DFT results

Formula, Symmetry, Case, Method, Theoretical direct band gap [eV], experiment
B3 MgO, -, on the lattice of ZnO, revPBE, 3.802, "unstrained MgO (Fm-3m): band gap = 7.7 eV (direct, optical)"
Sn2SSe, -, 2D form, HSE06@PBE, 1.553, -
alpha-quartz GeO2, P3221, +2% biaxial strain in the (0001) plane, LAK, 3.975, "unstrained GeO2 (hexagonal, quartz type, P3121): band gap = 6.6 eV"
HfSi3C4, "R3m, No. 160", -, RPBE, 1.433, -
CdMg2ZnO4, Pm, +3.38% shear strain between [010] and [001], GLLB-SC, 3.548, -
CuAlCl4, P-42c, +1% uniaxial strain along [001], PBEsol, 2.764, "unstrained CuAlCl4 (P-42c): optical gap = 4.39 eV (powder, diffuse reflectance)"
TlPbI3, Cmcm, +4.5% shear strain between [001] and [100], HSEsol, 2.808, unstrained TlPbI3 (Cmcm): band gap = 2.3 eV
InGa3O6, Cm, +0.75% uniaxial strain along [010], HSE06@PBE, 3.273, "In0.5Ga1.5O3 (alloy, monoclinic beta-Ga2O3 type (dominant), C2/m): band gap = 4.55 eV (film)"
Na3LiS4, P-6m2, "-3% uniaxial strain along [0001], other dimensions held", HSE06@PBE, 2.357, -
ZrGe3O8, C222, -, HSEsol, 3.992, -
Ga4Se3S, "P3m1, No. 156", -, PBEsol+D3(BJ), 1.012, -
SrLa2SnO6, "P2_1/c, No. 14", at 3 GPa, HSE06@PBE, 3.554, -
hexagonal CdS, -, +1% biaxial strain in the (0001) plane, HSE06@PBE, 2.103, unstrained CdS (P63mc): band gap = 2.4 eV (bulk)
GaSc4N5, "I4/m, No. 87", -, HSE06, 2.456, -
CsSnBr2I, "Amm2, No. 38", -, r2SCAN, 0.423, "CsSnBr2I (alloy, Pm-3m): band gap = 1.65 eV (optical absorption onset)"
GaAlB2N4, "Cm, No. 8", -1% biaxial strain in the (100) plane, HSE06@PBE, 5.492, -
RuIn3, "P4_2/mnm, No. 136", -, HSE06@PBE, 1.089, -
InGa2AlP4, "Cm, No. 8", at 1.5 GPa, HSE06@PBE, 2.203, -
HfSnSi2O8, "I-4m2, No. 119", -, WC, 2.493, -
Mg4AsCl5, "P-62m, No. 189", -, PBE0, 4.286, -
InAl3P4, "Pm, No. 6", -, HSE06@PBE, 2.478, -
CaSnZnO3, "P4mm, No. 99", at 1 GPa, rev-vdW-DF2, 0.600, -
ScGa2BN4, "P3m1, No. 156", -, HSE06, 3.776, -
InGa2P2As, "Imm2, No. 44", -1.2% uniaxial strain along [100], PBE, 0.748, -